DFT results

Calculations on Se-site As (As_Se) in tetragonal Ag1 Al1 Se4 Sn1 in I-4, no. 82 (1-in-20 replacement) with DFT-r2SCAN yield a net μ_spin per cell of 1 μ_B and a largest atomic spin magnetic moment of 0.383 μ_B.

Calculations on the (110) surface of IrInO4 in I41md (9.3 Å film) with DFT-r2SCAN yield a CBM depth below vacuum of 6.30 eV.

Calculations on Sr-site Ba (Ba_Sr) in orthorhombic SrHfO3 (strontium hafnium oxide) in Pnma, no. 62 (1-in-8 replacement) with AM05 (remark: doubtful: it includes the strain energy of another functional's geometry) yield a substitution energy E_sub of 0.20 eV.

With vdW-DF-cx, we obtain for a slab cut parallel to the (10-11) plane of Ba1 Fe2 H6 (approximately 9 Å thick, indexed in the ordered unit cell, with Cl on the outermost H sites) (remark: doubtful: the cells may differ in a second way, such as a distortion that only some of them made, so their differences needn't come from the stated change) an E_vac − EF of 4.68 eV.

With SevenNet-l3i5 (machine-learned potential), we obtain for a neutral Mg monovacancy (V_Mg) in tetragonal Ag1 Ba1 Mg1 in I4/mmm, no. 139 (30-atom supercell, elemental reference states) an E_form of 0.45 eV.

With DFT-HSE06, we obtain for trigonal Ge7 Nb10(10-11) surface in P-31m, no. 162 (8.4 Å thick film) an E_vac − EF of 3.85 eV.

With SCAN+rVV10, we obtain for Re-site Bi (Bi_Re) in a sheet of F2 O1 Re1 (1-in-8 replacement) an ionization energy of 7.14 eV.

With DFT-r2SCAN, we obtain for monoclinic Ga2 S1 Se2 in Cm, no. 8 a G_Hill of 23.18 GPa, a polycrystalline Young's modulus (Hill) of 56.76 GPa, a Poisson's ratio (Hill) of 0.224, a longitudinal wave speed cL in a polycrystal of 3.803 km/s, a S-wave velocity of the polycrystalline material of 2.268 km/s and a θD from elastic constants of 258.1 K.

With DFT-PBEsol, we obtain for the (110) surface of MgHfIr2 in P4/mmm (9.1 Å film) a surface energy γ of 2.16 J m-2.

With DFT-PBEsol, we obtain for a neutral Sb monovacancy (V_Sb) (site 2 of 2) in orthorhombic Al5 Sb3 Te3 in Pmm2, no. 25 (44-atom supercell, elemental reference states) an E_form of 3.34 eV.

Calculations on MnSn2 in I4/mcm with vdW-DF-cx+SOC yield a mean density of states in a window of roughly ±0.4 eV centred on EF of 0.616 states/eV per atom, a largest atomic spin magnetic moment of 2.186 μ_B and a largest magnitude of the atomic orbital moment μL of 0.036 μ_B. In experiments on it, the ordered moment is 2.33 μB (for Mn).

Calculations on a neutral Ni monovacancy (V_Ni) (site 3 of 7) in monoclinic Co1 Ge4 Ni7 in Pm, no. 6 (24-atom supercell, elemental reference states) with DFT-HSE06 (remark: doubtful: it includes the strain energy of another functional's geometry) yield an E_form of 0.74 eV.

With r2SCAN+SOC, we obtain for cubic Ba1 Mg3(110) surface in Fm-3m, no. 225 (16.5 Å thick film) a mean density of states in a window of roughly ±0.2 eV centred on EF of 0.707 states/eV per atom.

Calculations on the (010) facet of orthorhombic Cs2Se (dicesium selenide) in Fdd2, no. 43 (4.8 Å thick film) with DFT-PBEsol yield a CBM depth below vacuum of 1.10 eV.

With SevenNet-0 (machine-learned potential), we obtain for Mn-site Zr (Zr_Mn) in orthorhombic MnB (manganese monoboride) in Cmcm, no. 63 (1-in-12 replacement) a substitution energy E_sub of -0.10 eV.

Calculations on orthorhombic ordered Mg0.5Cd0.5Te in Pmn2_1, no. 31 with DFT-HSE06 yield an a-axis lattice constant of 4.611 Å, a lattice parameter b of 7.962 Å, a c-axis lattice parameter of 7.530 Å, a crystal density of 4.708 g/cm^3, an average nearest-neighbor distance ⟨dNN⟩ of 2.808 Å and a separation of the closest pair of atoms of 2.797 Å.

With MS-B86bl, we obtain for tetragonal Al1 Ni2 Ti2(100) surface in P4/mbm, no. 127 (6.7 Å thick film) (remark: doubtful: it includes the strain energy of another functional's geometry) a surface energy γ of 2.43 J m-2.

With DFT-PBEsol, we obtain for monoclinic Bi1 Fe1 O6 Pb2 in C2/m, no. 12 (remark: not the ground state) a total magnetic moment per atom of 0.30 μB per atom.

With DFT-HSE06, we obtain for CsRbSrSn2S4 in Cm a crystal density of 3.878 g/cm^3, an average nearest-neighbor distance ⟨dNN⟩ of 2.774 Å, an a-axis lattice constant of 17.97 Å, a lattice parameter b of 4.146 Å, a c-axis lattice parameter of 8.680 Å and a β (conventional cell) of 117.2 °.

Calculations on neutral interstitial H (H_i) in rhombohedral Cd1 Cr1 F6 in R-3, no. 148 (simulation box of 32 atoms) with DFT-r2SCAN yield a net μ_spin per cell of 9 μ_B and a largest atomic spin magnetic moment of 2.074 μ_B.

Calculations on Zr-site Hf (Hf_Zr) in monoclinic Ir3 Mg2 Zr1 in P2/m, no. 10 (1-in-8 replacement) with SCAN+rVV10 yield a mean density of states in a window of roughly ±0.4 eV centred on EF of 0.304 states/eV per atom.

With HISS, we obtain for the (100) surface of Cs3Rb2I5 in C2/m (22.9 Å film) a calculated lowest direct band-gap energy E_dir of 4.163 eV.

With DFT-HSE06, we obtain for the (11-20) surface of Rb2KAt3 in P-3m1 (10.4 Å film) an ionization energy of 5.70 eV.

With DFT-HSE06, we obtain for tetragonal Cr4 V1 W3(110) surface in P4/mmm, no. 123 (4.2 Å thick film) an E_vac − EF of 4.76 eV.

With DFT-HSE06, we obtain for Ge-site Cr (Cr_Ge) in hexagonal Ni2Ge (dinickel germanide) in P6_3/mmc, no. 194 (1-in-12 replacement) a spin polarization near the Fermi level of -3.23 % and a largest atomic spin magnetic moment of 3.357 μ_B.

Calculations on monoclinic CaAlSiN3 (calcium aluminum silicon nitride) in P2_1, no. 4 with DFT-PBEsol yield a conduction-band effective mass of 1.05 m_0.

With DFT-HSE06, we obtain for a neutral Cu interstitial in CdZn5SeTe5 in P3m1 (36-atom cell) a calculated largest energy gap near the Fermi level of 1.599 eV and a calculated energy gap between occupied and unoccupied states of 0.000 eV.

Calculations on the (110) surface of BaCaCdPAs in Cmc21 (12.7 Å film) with SCAN yield an ionization energy of 3.03 eV.

Calculations on Cd-site Hg (Hg_Cd) (site 1 of 3) in orthorhombic Cd6 S7 Zn1 in F222, no. 22 (1-in-12 replacement) with DD-RSH-CAM yield a calculated largest energy gap near the Fermi level of 2.573 eV and a calculated energy gap between occupied and unoccupied states of 2.573 eV.

Calculations on Al-site Ga (Ga_Al) in orthorhombic Al1 Mn1 S4 Y1 in Imma, no. 74 (1-in-4 replacement) with DFT (LDA) (remark: not the ground state; doubtful: the moment doesn't fit the electron count, so bands are partly filled on this k-mesh) yield a net μ_spin per cell of 19.37 μ_B and a largest atomic spin magnetic moment of 4.125 μ_B.

Calculations on cubic Co1 Hf1 In1 Ir1(110) surface in F-43m, no. 216 (4.5 Å thick film) with DFT-PBEsol (remark: doubtful) yield a mean density of states in a window of roughly ±0.2 eV centred on EF of 0.545 states/eV per atom.

Calculations on the (10-10) surface of KSrSb in P63/mmc (10.0 Å film) with r2SCAN+D3(BJ)-ATM+SOC yield a CBM depth below vacuum of 3.56 eV.